Simulation summary

Task: estimate the Tersoff (force field) result for C1 Si3 in Pmn21.
Answer: cell volume per atom 14.3 Å³ per atom

Task: estimate the LDA result for barium sulfate in I41/amd.
Answer: cell volume per atom 15.4 Å³ per atom
Measurements on BaSO4 (Pnma) find a volume of 14.46 Å³/atom (diffraction).

Task: estimate the PET-OMAD-S (machine-learned potential) result for Al1 Mg4 Sn1 in P4/mmm.
Answer: cell volume per atom 24.8 Å³ per atom

Task: estimate the AM05 result for Ti2In in P63/mmc.
Answer: cell volume per atom 17.9 Å³ per atom

Task: estimate the PBEsol result for Al1 C2 Mg1 Ti4 in P-6m2.
Answer: cell volume per atom 14.4 Å³ per atom

Task: estimate the r2SCAN result for BaCa2S3 in Immm.
Answer: cell volume per atom 27.7 Å³ per atom

Q: What does r2SCAN give for Ge3 Mg1 S2 Se2 in R-3m?
A: The cell volume per atom is 20.6 Å³ per atom.

Task: estimate the OFR2 result for AuCuHgSiS4 in I-4.
Answer: cell volume per atom 20.3 Å³ per atom